First-principles data

compound  symmetry  case  functional  remark  result  experiment
ZnCoC$_{4}$N$_{4}$Se$_{4}$  I$\bar{4}$, #82  -  HSE06  doubtful: it includes the strain energy of another functional's geometry  heat of formation 0.1 eV per atom  -
Rb$_{4}$KNaBi$_{2}$  P$\bar{6}$m2, #187  -  LDA  -  calculated VBM–CBM gap 0.0 eV  -
CoNiAl$_{2}$  Pmma, #51  -  PET-OMat-S (machine-learned potential)  -  minimum optical phonon frequency ω$_{min}$ at the Γ point (imaginary modes negative) 82.74 cm-1  -
Pt$_{2}$Ni$_{3}$AgAl$_{6}$  Amm2, #38  -  r2SCAN  -  heat of formation -0.7 eV per atom  -
VMo$_{2}$Si$_{2}$C$_{5}$  P3m1, #156  -  PBEsol  -  density of states within about 0.2 eV of the Fermi energy 0.545 states/eV per atom  -
Cu4Co8Sn3Si  R-3m  at 2 GPa  vdW-DF2  -  net magnetic moment μ 0.0 μB per atom  -
Zn$_{3}$CdHg$_{2}$S$_{6}$  P1, #1  -  PBEsol  -  heat of formation -0.6 eV per atom  -
MgZnO$_{2}$  R$\bar{3}$m, #166  -  LDA+U  -  volume per atom 9 A^3/atom  -
Mg5ZnSe5Te  P3  -  PET-OMat-S (machine-learned potential)  without LO-TO splitting  highest optical phonon frequency at Γ 291 cm-1  -
Fe$_{7}$Pd  I4/mmm, #139  -  PBEsol  -  density of states within about 0.2 eV of the Fermi energy 0.868 states/eV per atom; degree of spin polarisation around E$_{F}$ -24.82 %; largest local spin magnetic moment μ$_{spin}$ 2.623 Bohr magnetons; magnetocrystalline anisotropy energy (MAE, easy axis positive) -0.010 meV atom⁻¹; MCA energy density (+ easy axis, − easy plane) -0.131 MJ/m³; orbital part of the moment on the most strongly magnetic element 0.050 Bohr magnetons  -
In$_{6}$MoO$_{12}$  R$\bar{3}$, #148  -  r²SCAN+D3(BJ)  -  calculated VBM–CBM gap 2.7 eV  -
ZrNbC  P$\bar{3}$m1, #164  -  HSE06  -  calculated VBM–CBM gap 0.0 eV  -
Ge$_{2}$SeS$_{3}$  Pmc2$_{1}$, #26  -  LAK  doubtful: so small a gap may close between the k-points  energy at which optical absorption first reaches 10 per micrometre 1.703 eV; power reflection coefficient at 589 nm 37.76 %; optical constant n at 589 nm 3.886; imaginary refractive index (589 nm) 1.050; optical constant n at 193 nm 1.558; imaginary refractive index (193 nm) 2.146  -
CaWF$_{6}$  Fm$\bar{3}$m, #225  -  PBEsol+SOC  -  density of states within about 0.2 eV of the Fermi energy 1.294 states/eV per atom  -
TaW$_{4}$MoAs$_{6}$  P3m1, #156  uniaxially strained by +1.6% along [0001], zero transverse strain  v2-sregTM  -  density of states within about 0.4 eV of the Fermi energy 1.038 states/eV per atom  -
In$_{2}$B$_{2}$PAsSb$_{2}$  Amm2, #38  -  MACE-MPA-0 (machine-learned potential)  -  bulk modulus K 45 GPa  -
niobium carbide  P$\bar{6}$m2, #187  -  SevenNet-0 (machine-learned potential)  -  volume per atom 12 A^3/atom  NbC (Fm-3m): volume 11.16 Å³/atom (diffraction)
Hg$_{3}$ZnSe$_{2}$Te$_{2}$  R3m, #160  -  MN12-SX  -  calculated VBM–CBM gap 0.0 eV  -
Cd$_{4}$Zn$_{4}$Se$_{7}$Te  Pmm2, #25  -  GW (G₀W₀@HSE06)  -  calculated smallest valence-to-conduction band gap at the same k-point 1.787 eV  -
CaScPb$_{6}$  P4/mmm, #123  -  r2SCAN  -  calculated density 9.664 g cm⁻³; average nearest-neighbor distance 3.385 angstrom; cell parameter a 4.876 angstrom; c lattice constant 9.601 angstrom; mean distance d$_{avg}$ of the 12 nearest atoms from the Pb site 3.430 angstrom  -
UPSe  P4/nmm, #129  -  AM05+U+SOC  -  net magnetic moment μ 0.5 μB per atom  UPSe (I4/mmm): saturation moment per atom 0.3433 μB (5 K, spontaneous moment from easy-axis magnetisation)
HfScIr$_{2}$  Fm$\bar{3}$m, #225  -  HSE06  doubtful: the cell is unstable against strain in DFT  elastic constant C$_{11}$ 34.32 GPa; elastic constant C$_{12}$ 284.6 GPa; elastic constant C$_{44}$ 90.28 GPa  -
C$_{11}$H$_{20}$N$_{2}$O$_{3}$  P1, #1  at p = 4 GPa  rVV10  -  calculated VBM–CBM gap 4.5 eV  -
MgGa2HfO6  R3  +1.5% uniaxial strain along [0001]  r2SCAN  -  strain energy 1.803 meV atom⁻¹; uniaxial normal stress (compression negative) 3.601 GPa  -